First-principles data

We ran PBE on Na2O in Fm-3m (at 7.5 GPa) and found that its V/N is 13 Å³ per atom. When Na2O (Fm-3m) at ambient pressure is measured, the volume is 14.25 Å³/atom (diffraction). When pyrite-type As2Pd is calculated with PBEsol, the V/N is 18 Å³ per atom. When it is measured, the volume is 17.87 Å³/atom (diffraction). We ran PBE on Li in Im-3m (at 2 GPa) and found that its V/N is 18 Å³ per atom. As measured, Li (Im-3m) at ambient pressure has a volume of 21.05 Å³/atom (20 K, diffraction). When C2TaTi in R-3m, no. 166 is calculated with PBE, the V/N is 11 Å³ per atom. We ran PBEsol on CNbTa in P3m1, no. 156 (1/1 SL) and found that its V/N is 14 Å³ per atom. When cuprite-type Ag2O is calculated with SevenNet-0 (machine-learned potential), the V/N is 19 Å³ per atom. Experimentally, Ag2O (Pn-3m) has a volume of 17.98 Å³/atom (diffraction). When GaN2Sc in R-3m, no. 166 (under biaxial strain of +1% in the (0001) plane) is calculated with PBE, the V/N is 11 Å³ per atom. We ran PBEsol on HfV2N3 in P-3m1 and found that its V/N is 9 Å³ per atom. When hexagonal close-packed Lu is calculated with r2SCAN, the V/N is 29 Å³ per atom. Experimentally, it has a volume of 29.69 Å³/atom (diffraction). We ran r2SCAN on WIr2Ti in P4/mmm and found that its V/N is 15 Å³ per atom. We ran PET-MAD-S 1.6 (machine-learned potential) on B33 TiNi in Cmcm and found that its V/N is 14 Å³ per atom. Experimentally, TiNi (P21/m) has a volume of 13.69 Å³/atom (diffraction). When IrLaSi3 in I4mm, no. 107 is calculated with PW91, the V/N is 18 Å³ per atom. When it is measured, the volume is 17.99 Å³/atom (diffraction).